DFT results

| Formula | Space group | System | Method | Result | lab value |
|---|---|---|---|---|---|
| Ag₃TeI | Cc | - | r²SCAN with spin-orbit coupling | Rashba spin-orbit coupling strength at the top of the valence band in r2SCAN 1.85 eV Å; valence-band-edge valley splitting calculated with r²SCAN 0.000 meV | - |
| bismuth scandium oxide | R3c | - | HSE06 hybrid DFT | calculated minimum direct band gap 4.36 eV | - |
| Cd3I5Br | Pmmn | - | r²SCAN+rVV10 | cell volume per atom 35 A^3/atom | - |
| ZrPtP | Pnma | - | DFT (PBEsol) | magnetic moment per atom 0.0 μ_B/atom | - |
| Pr2Sn2O7 | Fd-3m | - | r2SCAN meta-GGA | dn_avg/dP -1.87 10⁻³ per GPa; maximum stress-optic constant C 4.43 per TPa; maximum acousto-optic figure of merit M2 for longitudinal waves 1.50 10⁻¹⁵ s³/kg; maximum Brillouin figure of merit n⁷p²/(ρv) 21.9 10⁻⁹ m² s/kg | - |
| argyrodite Li₆O₅PBr | - | - | HSE06 hybrid DFT | calculated Eg 7.1 eV | - |
| strontium metaborate | Pbcn | compare: structure | RPBE | RPBE equilibrium volume 13.39 A^3/atom; RPBE formation energy -2.589 eV per atom | volume 12.26 Å³/atom (293 K, diffraction) |
| titanium oxydibromide | Imm2 | gap: HSE06, wavelength: 589, thickness: 500 | an independent-particle absorption spectrum (r²SCAN, shifted to HSE06's gap) | calculated optical absorption edge minus bandgap 0.27 eV; index of refraction n for 589 nm light 2.30; optical anisotropy Δn (589 nm) 0.221 | - |
| TlYO₂ (thallium yttrium oxide) | R-3m | - | r2SCAN meta-GGA | magnetic moment per atom 0.0 μ_B/atom | - |
| CsInO₂ (cesium indium oxide) | I-42d | - | r2SCAN meta-GGA | r2SCAN-calculated ε_inf 3.57 | - |
| α-gallia | R-3c | - | HSE06 hybrid DFT | calculated Eg 4.6 eV | band gap 5.1 eV (α, corundum) |
| YNi₂Si₂ (yttrium nickel silicide) | I4/mmm | - | r2SCAN meta-GGA | solar absorptance αs (flat surface) 42 %; −ε1/ε2 at 633 nm 0.13; reflectance at 633 nm 48 %; visible light transmittance of a film 10 nm thick 43 %; difference in %R between polarizations (λ = 633 nm) 10 points; plasma frequency anisotropy ωp,mid/ωp,max along the principal axes 0.78 | - |
| lutetium orthoborate | P6₃22 | - | r2SCAN meta-GGA | cell volume per atom 11 A^3/atom | LuBO3 (R-3c): volume 11.31 Å³/atom (diffraction) |
| Ba₄CdGe (barium cadmium germanide) | P2₁/m | - | a learned potential, on a structure that the potential relaxed and DFT didn't | equilibrium volume V0 from ML force field relaxation only (no DFT relaxation) 40.44 A^3/atom; MLIP formation energy (MLIP-relaxed structure, no DFT relaxation) -0.367 eV per atom; machine-learned force field energy above the hull of competing phases (MLFF-optimised geometry, not optimised by DFT) 39 meV per atom | - |
| Ra-Ba-Bi compound RaBaBi | I4/mmm | - | r2SCAN meta-GGA | ρ 6.59 g/cc; ΔE vs. competing phases 71 meV per atom; cohesive energy of the solid 2.82 eV per atom; N(EF) 0.43 per eV per atom | - |
| ReO₂F | P4/mmm | - | r²SCAN+rVV10 | ΔEf -1.8 eV per atom | - |